Calculated properties

Ba₂AuCu in Fm3̄m / AM05 / volume: 29.7 Å³/atom
Pb₃ZnSeTe₃ in Amm2 / GFN1-xTB (tight binding) (remark: doubtful: it relaxed to a cell whose proportions differ from the given one's by over 8%) / volume: 28.7 Å³/atom
HfPdCoSi2 in I-4m2 / HSE06 / volume: 14.2 Å³/atom
CaPtGaAl2 in I4mm / PET-OMat-S (machine-learned potential) / volume: 19.6 Å³/atom
Ti6In2O in Fm-3m / HSE06 / volume: 15.9 Å³/atom
YPt₂Zn in I4/mmm / LDA / volume: 16.6 Å³/atom
V4CrFe in P4/mmm, -1% biaxial strain in the (001) plane / LDA / volume: 11.5 Å³/atom
SrZn₂GeSi in Fmm2 / r2SCAN / volume: 19.6 Å³/atom
TlAlSSe in Pm / HSE06+D3(BJ) / volume: 25.1 Å³/atom
ordered Hf₀.₈Ti₀.₂S₁.₂Se₀.₈ in P3m1 / BEEF-vdW / volume: 25.0 Å³/atom
B2 NiAl / PBEsol / volume: 11.7 Å³/atom [experiment: volume = 11.96 Å³/atom (diffraction)]
MgZn5S2Se4 in Cm / r2SCAN / volume: 22.2 Å³/atom
ordered Sc₀.₆Al₀.₄N in R3̄m / CHGNet 0.3.0+D3(BJ) (machine-learned potential) / volume: 9.9 Å³/atom
La₄CuIn₃ in Pmm2, under uniaxial strain of +0.5% in the [010] direction / r2SCAN / volume: 31.1 Å³/atom
HfTi2InB in P4/mmm / HSE06 / volume: 17.1 Å³/atom
GePbCSn in Cc, at a pressure of 5 GPa / r2SCAN / volume: 21.6 Å³/atom